Calculations on VNi (#123) with DFT-r2SCAN yield a V/N of 11.6 Å3/atom. Calculations on AlAsS2 (P2/c) (at 1.5 GPa) with DFT-PBEsol yield a V/N of 18.7 Å3/atom. With rVV10, we obtain for UNCl (uranium nitride chloride) (#129) a V/N of 18.3 Å3/atom. When it is measured, the volume is 17.97 Å³/atom (diffraction). Calculations on CaSe2 (#15) with r2SCAN-L yield a V/N of 25.8 Å3/atom. Calculations on Ni2GaSnAl (P21/m) with SevenNet-l3i5 (machine-learned potential) yield a V/N of 15.4 Å3/atom. With DFT-r2SCAN, we obtain for ordered TaSi0.5Ge1.5 (#5) a V/N of 15.8 Å3/atom. Calculations on NbRu5C4 (#123) with DFT-r2SCAN yield a V/N of 11.0 Å3/atom. Calculations on Pb3SnS3Te (#38) with DFT-PBEsol yield a V/N of 27.0 Å3/atom.